Al6PAs5 in P-4m2, No. 115, at 3 GPa
functional: DFT-PBEsol
remark: without LO-TO splitting
highest zone-center phonon frequency: 444 cm⁻¹

hexagonal LiO in P63/mmc, -1.5% uniaxial strain along [11-20]
functional: DFT-r2SCAN
volume: 7.8 Å³ per atom
expt.: unstrained LiO (P63/mmc): volume = 8.47 Å³/atom (diffraction)